First-principles data

Within r²SCAN, Lu$_{2}$BiAsO$_{8}$ in C2 ((001)-plane biaxial strain: -1.2%) (remark: without LO-TO splitting) is found to have a highest phonon wavenumber at q = 0 (without LO–TO splitting) of 802 1/cm. Ba$_{2}$Sr$_{2}$InGa$_{3}$Al$_{4}$ in I4mm (+1.5% shear, axes [110] and [001]) was studied in r²SCAN (remark: without LO-TO splitting), where its highest phonon wavenumber at q = 0 (without LO–TO splitting) equals 266 1/cm. Within r²SCAN, Cd$_{3}$Hg$_{2}$Se$_{5}$ in R3m (remark: without LO-TO splitting) is found to have a highest phonon wavenumber at q = 0 (without LO–TO splitting) of 192 1/cm. CaPdCuGa in R3m was studied in PET-OMAD-S (machine-learned potential) (remark: without LO-TO splitting), where its highest phonon wavenumber at q = 0 (without LO–TO splitting) equals 218 1/cm. Within PET-OMAD-S (machine-learned potential), Pb4SnS3Se2 in Imm2 (remark: without LO-TO splitting) is found to have a highest phonon wavenumber at q = 0 (without LO–TO splitting) of 205 1/cm. NbAsS in Immm (same cell size and shape as NbPS) was studied in PBEsol (remark: without LO-TO splitting), where its highest phonon wavenumber at q = 0 (without LO–TO splitting) equals 406 1/cm. Ga$_{3}$AlSb$_{4}$ in P$\bar{4}$m2 was studied in PBEsol (remark: without LO-TO splitting), where its highest phonon wavenumber at q = 0 (without LO–TO splitting) equals 328 1/cm. Within HSE06, ZrVC in P2$_{1}$/m (remark: without LO-TO splitting) is found to have a highest phonon wavenumber at q = 0 (without LO–TO splitting) of 684 1/cm. LiAuAl2S4 in I-4 was studied in PET-MAD-S 1.6 (machine-learned potential) (remark: without LO-TO splitting), where its highest phonon wavenumber at q = 0 (without LO–TO splitting) equals 441 1/cm. NaCuC$_{2}$ in P4/mmm was studied in PBEsol (remark: without LO-TO splitting), where its highest phonon wavenumber at q = 0 (without LO–TO splitting) equals 1968 1/cm. Within PET-MAD-S 1.6 (machine-learned potential), W$_{2}$SiC in Imm2 (remark: without LO-TO splitting) is found to have a highest phonon wavenumber at q = 0 (without LO–TO splitting) of 537 1/cm. Within r²SCAN, chalcostibite CuSbS2 in Pnma (-0.8% uniaxial strain along [010]) (remark: without LO-TO splitting) is found to have a highest phonon wavenumber at q = 0 (without LO–TO splitting) of 343 1/cm. Experimentally, CuSbS2 (chalcostibite, Pnma) has a highest zone-centre phonon of 335 cm⁻¹ (film, Raman). Ga$_{3}$BP$_{3}$Sb in Amm2 was studied in HSE06 (remark: without LO-TO splitting), where its highest phonon wavenumber at q = 0 (without LO–TO splitting) equals 534 1/cm. 2H-NbS$_{2}$ ((0001)-plane biaxial strain: +1.2%) was studied in r2SCAN+D3(BJ) (remark: without LO-TO splitting), where its highest phonon wavenumber at q = 0 (without LO–TO splitting) equals 396 1/cm. As measured, unstrained NbS2 (3-layer polytype, R3m) has a highest zone-centre phonon of 450 cm⁻¹ (Raman spectroscopy). Within PET-OMat-S (machine-learned potential), NiZnGa in Imma (remark: without LO-TO splitting) is found to have a highest phonon wavenumber at q = 0 (without LO–TO splitting) of 297 1/cm. Mg$_{3}$TaN$_{3}$ in Cmcm (+2% biaxial strain in (100), no Poisson relaxation) was studied in PBEsol (remark: without LO-TO splitting), where its highest phonon wavenumber at q = 0 (without LO–TO splitting) equals 833 1/cm.